Computed values

Within SCAN+rVV10, Ti2PtPdGa2 (P-6m2, hexagonal) (remark: doubtful: it includes the strain energy of another functional's geometry) is found to have a formation energy per atom of -0.9 eV atom⁻¹.
Within optPBE-vdW, Fe substituting for Co in MnCo2Sn (Fm-3m) (1 in 16) is found to have a density of states N(E) averaged over approximately E_F ± 0.4 eV of 0.494 states/eV per atom, a net spin magnetization integrated over the cell of 39.19 Bohr magnetons and a highest spin moment of any atom of 3.115 Bohr magnetons.
Ba4Zn3AgPb4 (Imm2, orthorhombic) was studied in DFT-r2SCAN (remark: doubtful: it includes the strain energy of another functional's geometry), where its energy relative to the composition-weighted average of BaZnPb and BaAgPb in their P63/mmc forms equals -12.34 meV/atom.
K2PdS2 (Pbam) was studied in DFT-HSE06, where its computed bandgap equals 2.2 eV.
Within r²SCAN+SOC, In substituting for Pd (next to 7 Al, 1 Hf and 6 Pd) in HfPd3Al2 (P-3m1) (1 in 18) (remark: doubtful: it includes the strain energy of another functional's geometry) is found to have an energy of substitution of 2.1 eV.
Vanadium on the Ni site in Ni2In3 (P-3m1, trigonal) (1 out of 12) was studied in DFT-PBEsol, where its energy of substitution equals 1.6 eV.
MgLa2MoO6 (R-3) was studied in DFT-r2SCAN, where its unit-cell edge length a equals 5.681 Å and its unit cell dimension c equals 13.47 Å.
Within DFT-HSE06, the (110) Fe4Ge surface (I4/m, tetragonal) (t_film = 8.7 Å) is found to have a computed bandgap of 0.0 eV.
Within DFT-PBEsol, Tl2HgGeTe4 (I-42m, tetragonal) is found to have a formation energy per atom of -0.2 eV atom⁻¹.
Within DFT-r2SCAN, La2O3 (R-3c, rhombohedral) is found to have a V/N of 18 Å³/atom. Experimentally, La2O3 (Ia-3) has a volume of 18.62 Å³/atom (diffraction).
Within PET-OMAD-S (machine-learned potential), Ba on the La site (8-fold site) in La4IrO7 (C2/m, monoclinic) (1 out of 12) is found to have an energy of substitution of 1.1 eV.
Within PET-OMat-S (machine-learned potential), ZnWN2 (P63/mmc, hexagonal) is found to have a V/N of 10 Å³/atom.